* wurtzite AlSb: PBE volume per atom 30.0 Å^3/atom; vs lab value: AlSb (F-43m): volume = 28.86 Å³/atom (diffraction)
* TiTaVSi6 in P2: PET-MAD-S 1.6 (machine-learned potential) volume per atom 13.5 Å^3/atom
* TiSiN2O in Cc: LDA volume per atom 13.8 Å^3/atom
* rhombohedral BaTiO3, -2.4% biaxial strain in the (0001) plane: PET-OMat-S+D3(BJ) (machine-learned potential) volume per atom 12.6 Å^3/atom; vs lab value: unstrained BaTiO3 (R3m): volume = 12.84 Å³/atom (diffraction)
* ZrSiS in P4/nmm, +1.2% biaxial strain in the (001) plane: MACE-MPA-0+D3(BJ) (machine-learned potential) volume per atom 16.6 Å^3/atom; vs lab value: unstrained ZrSiS (P4/nmm): volume = 16.86 Å³/atom (diffraction)
* Cu4OS in P-43m, -1% uniaxial strain along [111]: PET-OMAD-S+D3(BJ) (machine-learned potential) volume per atom 15.1 Å^3/atom
* Al4PAs3 in P-4m2: AM05 volume per atom 22.3 Å^3/atom
* HfSn4S8Se2 in P3m1: PBE+D3(BJ) volume per atom 23.0 Å^3/atom
* TaSbO5 in Pm: PBEsol volume per atom 13.7 Å^3/atom
* Pb2HfNbO6 in I4mm, at 5 GPa: MACE-MPA-0 (machine-learned potential) volume per atom 13.9 Å^3/atom
* Mo4AlC3 in P63/mmc, -1.5% uniaxial strain along [11-20]: r2SCAN volume per atom 12.0 Å^3/atom
* SnSi3 in P-4m2: r2SCAN volume per atom 23.4 Å^3/atom
* Ba3ZrTi2O9 in Pmm2: rigid-ion Morse (force field) (remark: doubtful) volume per atom 13.5 Å^3/atom
* CaF2-type CoSi2, -1% biaxial strain in the (001) plane: PBEsol volume per atom 12.5 Å^3/atom; vs lab value: unstrained CoSi2 (Fm-3m): volume = 12.87 Å³/atom (diffraction)
* orthorhombic RuB2, +0.8% biaxial strain in the (001) plane: MACE-MPA-0 (machine-learned potential) volume per atom 9.0 Å^3/atom; vs lab value: unstrained RuB2 (Pmmn): volume = 8.97 Å³/atom (diffraction)
* V2NbTa2C5 in Immm: MACE-MPA-0 (machine-learned potential) volume per atom 10.5 Å^3/atom